Simulation summary

Compound  Symmetry  Case  Functional  Theoretical direct band gap [eV]  measured
TaNbO5  Pm  +2% uniaxial strain along [001]  HSE06@PBE  4.488  -
ordered CdS₀.₇₅Se₀.₂₅  Pm, no. 6  -  HSE06@PBE  1.827  -
ordered ZnSn₀.₅Ge₀.₅N₂  Pc, no. 7  -  HSE06@PBE  2.078  -
MoKS₂  P1̄, no. 2  [100] axis strained uniaxially by +2%  GGA-PBE  0.832  -
InB3P4  P-43m  on the lattice of GaB3P4  PBE0  1.158  -
GeS  R3m  -  HSE06+SOC  0.724  GeS (Pnma): smallest direct gap 1.7 eV (single crystal, 20 K, photoreflectance)
AlBN₂  P3m1, no. 156  -  HSE06@PBE  6.531  -
WSnO₅  Pm, no. 6  -  HSE06@PBE  2.818  -
ordered AlP₀.₅As₀.₅  Pmn2₁, no. 31  biaxial ε∥ = +0.8%, (001) plane  GW (G0W0 from PBE)  2.385  -
In₃P₂As  P3m1, no. 156  -1.5% biaxial (0001) strain at constant perpendicular cell length  HSE  1.101  -
ordered CdS₀.₅Se₀.₅  P4̄m2, no. 115  biaxial ε∥ = +4.5%, (001) plane  BLYP  0.563  -
rock-salt CsH  Fm-3m  -  DFT-LDA  1.881  band gap 4.4 eV (at zero pressure)
In3GaP4  R3m  -0.8% biaxial strain in the (0001) plane  GGA-PBEsol  0.521  In0.75Ga0.25P (P63mc): band gap 1.6 eV (nanostructure, 10 K, photoluminescence assigned to band-to-band emission)
GaB₃N₂As₂  Pmm2, no. 25  lattice parameters set to GaB₃N₂P₂ values  r²SCAN  1.145  -
SnPtS4  P-3m1  -  HSE  1.987  -
ordered NaCaAs₀.₅Sb₀.₅  P4mm, no. 99  -  HSE06@PBE  1.623  -
ordered Mg₀.₅Zn₀.₅O  Pmm2, no. 25  -  GW (G0W0 from PBE)  4.056  Mg0.5Zn0.5O (alloy, P63mc): band gap 4.5 eV (film)
ordered Ge₀.₂Si₀.₈  R3m, no. 160  biaxial ε∥ = -0.75%, (0001) plane  GGA-PBE  1.460  -
AuSi₂N₃  Cmc2₁, no. 36  biaxial ε∥ = -1.2%, (100) plane  HSE06@PBE  2.845  -
β-SiBr₄  -  [001] axis strained uniaxially by +0.75%  HSE  5.391  -
HfO₂  P4₂/nmc, no. 137  -  optB88-vdW  4.940  HfO2 (monoclinic, P21/c): smallest direct gap 5.61 eV (powder, 300 K, diffuse reflectance)
C  Fd3̄m, no. 227  biaxial ε∥ = -1.5%, (001) plane  GW (G0W0 from PBE)  7.311  unstrained C (diamond, Fd-3m): smallest direct gap 7.3 eV (298 K)
ScAl₂N₃  P3m1, no. 156  -  HSE  4.274  -
MgBi2TiO6  R-3  +3% biaxial strain in the (0001) plane  B3LYP  4.223  -
rocksalt LiF  -  +1% biaxial (001) strain at constant perpendicular cell length  GW (G0W0 from PBE)  13.13  unstrained LiF (Fm-3m): band gap 14.2 eV (single crystal, direct)
LaYO3  P3m1  +4.5% biaxial strain in the (10-10) plane  GW (G0W0 from PBE)  5.679  -
Ca₃BN₃  P4/mmm, no. 123  [100] axis strained uniaxially by +2.25%  HSE06@PBE  1.536  -
InTlS₂-II  R3̄m, no. 166  strained +2.25% in shear between [0001] and [112̄0]  DFT-LDA  0.910  unstrained InTlS2 (monoclinic layered, C2/c): smallest direct gap 2.28 eV (300 K, optical measurements)
ordered Rb₀.₅Li₀.₅TaO₃  R3, no. 146  lattice parameters set to KLiTa₂O₆ values  HSE06@PBE  4.629  -
Sb₂Se₃  -  atomically thin sheet  GGA-PBE  0.873  -
Na₂GeO₃  Cmc2₁, no. 36  -  WC  3.429  -
InGaPSb  Pmm2  -1.6% biaxial strain in the (001) plane  TASK  0.358  -